{"formula": "infinite-layer SrCuO2", "case": "sheared by +4.5% between the [110] and [001] axes", "xc": "HSE06", "min. optical phonon freq. at Γ (imag. as negative) [cm^-1]": 141.0}
{"formula": "tetragonal Ru2Ir3Ag", "sg": "P4/mmm", "xc": "LDA", "enthalpy of formation [eV atom⁻¹]": 0.09}
{"formula": "trigonal Cd4Mg2STe5", "sg": "P3m1", "xc": "PBEsol", "remark": "doubtful", "ε_∞ (isotropic average)": 7.442, "isotropically averaged refractive index n(λ → ∞)": 2.728}
{"formula": "delafossite PdCoO2", "case": "uniaxial strain ∥ [0001]: +0.5%", "lab value": "PdCoO2 (delafossite 3R, R-3m): resistivity 3.1 μΩ cm (in the basal plane, 295 K, four-wire transport on focused-ion-beam-patterned crystal)", "xc": "r²SCAN", "bulk resistivity at room temperature [micro-ohm cm]": 4.9}